First-principles data

crystal & space group & system & theory & remark & result & experiment \\
\hline
BC8 Ge & - & (110) plane strained biaxially by +3% & PET-OMat-S (machine-learned potential) & - & average volume per atom 23 A^3/atom & unstrained Ge (Fd-3m): volume = 22.63 Å³/atom (298 K, diffraction) \\
InGa2AlSb4 & Pmm2, No. 25 & (001) plane strained biaxially by -2.4% & DFT (LDA) & - & strain energy 9.094 meV/atom; mean in-plane stress (negative in compression) -2.108 GPa & - \\
HfZrN2 & P-3m1, No. 164 & - & DFT-PBEsol & - & D(E) averaged from about 0.2 eV below to about 0.2 eV above E_F 0.277 states/eV per atom & - \\
GaAlAsSb & P3m1, No. 156 & - & DFT-PBE & doubtful & c44 29.78 GPa; Poisson's ratio from the Hill-averaged bulk and shear moduli 0.314; empirically estimated Vickers hardness 3.457 GPa; longitudinal wave velocity of the polycrystalline aggregate 4.304 km/s; polycrystalline shear wave velocity 2.242 km/s; Debye temperature from elastic constants 249.8 K & - \\
GdScIr4 & F-43m, No. 216 & - & DFT-PBE & - & total magnetic moment per atom 1.2 μB per atom & - \\
W4SSe7 & P3m1, No. 156 & - & PBE+D3(BJ) & - & average volume per atom 20 A^3/atom & - \\
NiFe & Pm-3m, No. 221 & - & DFT-PBE & without LO-TO splitting & highest-frequency Γ mode without LO–TO splitting 207 cm⁻¹ & - \\
K2BrI & P4/mmm, No. 123 & - & DFT (LDA) & - & Hill-averaged shear modulus G_H 12.05 GPa; Young's modulus (Voigt–Reuss–Hill average) 31.01 GPa; c11 53.63 GPa; c12 9.22 GPa; c13 9.96 GPa & - \\
GaInAl2O6 & P-3m1, No. 164 & - & DFT-PBEsol & - & c13 127.3 GPa; c33 345.5 GPa; c44 118.5 GPa; Poisson's ratio from the Hill-averaged bulk and shear moduli 0.300; longitudinal wave velocity of the polycrystalline aggregate 7.821 km/s; polycrystalline shear wave velocity 4.181 km/s & - \\
TiVSi2 & Cmmm & - & DFT-PBE & - & average volume per atom 14 A^3/atom & - \\
rock salt PbSe & - & initial symmetry R3m & r2SCAN+rVV10 & - & formation energy per atom -0.7 eV/atom & formation enthalpy = -100 kJ/mol (cubic, 298 K) \\
WMoTe4 & P-6m2, No. 187 & shear strain of +3.6% between the [1-100] and [0001] directions & HSE06@PBE & - & calculated electronic band gap 1.1 eV & - \\
Cu3Au-type MnPd3 & - & - & DFT-PBEsol & - & D(E) averaged from about 0.2 eV below to about 0.2 eV above E_F 0.999 states/eV per atom; mean Fermi speed 3.152 10⁵ m/s; spin polarisation in the vicinity of the Fermi level -1.60 %; Hill-averaged shear modulus G_H 71.64 GPa; Young's modulus (Voigt–Reuss–Hill average) 189.8 GPa; c11 236.8 GPa & - \\
CdCr2S4 thiospinel & - & ferromagnetic & rSCAN & - & largest on-site spin moment 2.914 Bohr magnetons & CdCr2S4 (normal cubic spinel, Fd-3m): ordered moment = 3 μB (single crystal, for Cr, 2 K, SQUID magnetometry) \\
MnPt3O8 & C2/m & +0.75% biaxial strain in the (001) plane & DFT-PBE & - & average volume per atom 11 A^3/atom & - \\
LaYAl2O6 & P-3m1, No. 164 & - & DFT (r2SCAN) & - & hole eff. mass (directional harmonic avg.) 1.792 m_e & - \\